## Al3 Cu1 Hf1 Ta1 in No. 160
r²SCAN results
calculated band gap: 0.00 eV

## Br8 Na6 Sr1 in No. 225
r2SCAN+rVV10 results
calculated band gap: 4.98 eV

## Ni6 Pd6 Y5 in No. 44
r²SCAN results
calculated band gap: 0.00 eV

## O7 Pu2 Sr3 in No. 36
r2SCAN+rVV10 results
calculated band gap: 0.85 eV

## Bi1 Na1 S2 in No. 166
r2SCAN+rVV10 results
calculated band gap: 1.81 eV
measured: Bi1 Na1 S2 (alloy, Fm-3m): band gap = 1.4 eV (nanostructure, optical absorption)

## In4 Sn1 Te4 in No. 205
r2SCAN+rVV10 results
calculated band gap: 1.09 eV

## Al2 Hf1 O5 in No. 10
HSE06 results
calculated band gap: 5.62 eV

## Li1 Na1 Te1 in No. 62
HSE06 results
calculated band gap: 3.23 eV

## fcc Pa, without spin polarization
r²SCAN results
calculated band gap: 0.00 eV
measured: Pa (phase not stated): band gap = 0 eV (metallic, no gap)

## Al3 Cd1 Li1 P4 in No. 215
r²SCAN results
calculated band gap: 2.02 eV

## Bi1 Cu7 O14 Sc6 in No. 148
r²SCAN results
calculated band gap: 2.61 eV

## In5 O18 Rh1 Te3 in No. 5
HSE06 results
calculated band gap: 2.25 eV